At the GGA-PBE level, Mo (molybdenum) shows an elastic tensor component C44 of 102.7 GPa, a ν_VRH of 0.300, an aggregate compressional wave velocity V_P of 6.459 km s⁻¹, a speed of sound (shear waves, polycrystal) of 3.455 km s⁻¹ and a Debye temperature from elastic constants of 457.7 K. In experiments on it, the C44 is 110 GPa (bcc, single crystal, 298 K), the Poisson's ratio is 0.32, the longitudinal speed of sound is 6485 m/s (bcc, polycrystal), the transverse speed of sound is 3350 m/s (bcc) and the Debye temperature is 380 K (bcc, 298 K).
According to PET-OMat-S (machine-learned potential), V2Ni (space group Fm-3m) (at 12 GPa) (remark: without LO-TO splitting) has a highest-frequency Γ mode without LO–TO splitting of 263 cm⁻¹.
According to GW (G0W0@PBE), rock-salt calcium monotelluride (uniaxial strain ∥ [001]: +1%) has a computed bandgap energy of 2.77 eV. Measurements on unstrained CaTe (Fm-3m) find an optical gap of 4.1 eV.
At the GGA-PBE level, a two-dimensional (2D) nanosheet of GeMoTe₃ (remark: not the ground state; doubtful: a missing or small moment may come from starting with too little spin, or none) shows a work function φ of 4.55 eV.
According to LDA, VMn (space group Pm-3m) has a cell volume per atom of 11.1 Å3/atom. Experiment gives it a volume of 12.19 Å³/atom (diffraction).
According to GGA-PBEsol, Fe₅Ni (space group C2/m, No. 12) has an a of 8.852 Å, a cell length b of 2.839 Å, a lattice constant c of 5.575 Å, a theoretical density of 8.442 g/cm^3, an average nearest-neighbour interatomic distance of 2.428 Å and an angle β between the conventional lattice vectors a and c of 108.4 degrees.
At the GGA-PBEsol level, Ni₄B₃ (space group Pnma, No. 62) (-3% biaxial (001) strain at constant perpendicular cell length) shows a near-Fermi-level density of states (DOS, window half-width ≈ 0.4 eV) of 0.321 states/eV per atom, an elastic strain energy of 31.77 meV/atom and an average in-plane normal stress (+ tensile, − compressive) of -22.34 GPa.
At the r²SCAN level, perovskite zinc metagermanate (space group Pnma, No. 62) shows an E − E(R3c) of 18.79 meV/atom.
At the LDA level, rhombohedral Sb2Se3 (space group R-3m) shows a Hill-averaged shear modulus G_H of 32.36 GPa, a VRH-averaged elastic modulus E of 81.34 GPa, an elastic tensor component C11 of 105.7 GPa, an elastic tensor component C12 of 30.19 GPa, an elastic tensor component C13 of 40.17 GPa and an elastic tensor component C33 of 73.19 GPa.
At the rigid-ion Morse (force field) level, theta-aluminium oxide (under biaxial strain of -1% in the (001) plane) shows an elastic strain energy of 1.709 meV/atom and an average in-plane normal stress (+ tensile, − compressive) of -2.989 GPa.
At the PBE+D3(BJ) level, HgBrI (space group P4̄m2, No. 115) shows a cell volume per atom of 36.6 Å3/atom.
According to PBE0@PBE, Sn3S5Se (space group P3m1) (+0.75% biaxial strain in the (0001) plane) has a computed bandgap energy of 2.24 eV.